DFT results

When NiCu (No. 65) (at 3 GPa) is calculated with GGA-PBE, the volume is 11.2 Å³ per atom.
When AuCu3-type LaBi3 is calculated with GGA-PBE, the density of states within about 0.2 eV of the Fermi level is 0.561 states/eV per atom.
When Na5Cl4I (No. 123) is calculated with WC, the electron effective mass is 0.37 electron masses.
When Ge7SiC8 (P3m1) (-1.6% biaxial strain in the (0001) plane) is calculated with rev-vdW-DF2, the volume is 12.5 Å³ per atom.
We ran DFT-LDA on W2MoReS8 (No. 187) and found that its calculated band gap is 0.00 eV.
When W3Ge2Si4 (No. 8) ((100) plane strained biaxially by +1.5%) is calculated with r²SCAN (remark: doubtful), the density of states within about 0.2 eV of the Fermi level is 0.099 states/eV per atom.
We ran GGA-PBEsol on an atomically thin sheet of ScGe2SbSe5 and found that its lattice constant a is 3.926 Å, its mean distance to the nearest neighbour is 2.730 Å, its height between the outermost atoms is 12.97 Å, its shortest distance from Se to its first shell of neighbours is 2.604 Å and its longest distance from Se to its first shell of neighbours is 2.974 Å.
We ran r²SCAN on AuCu3-type LaPd3 and found that its volume is 18.6 Å³ per atom. As measured, LaPd3 (Pm-3m) has a volume of 18.98 Å³/atom (diffraction).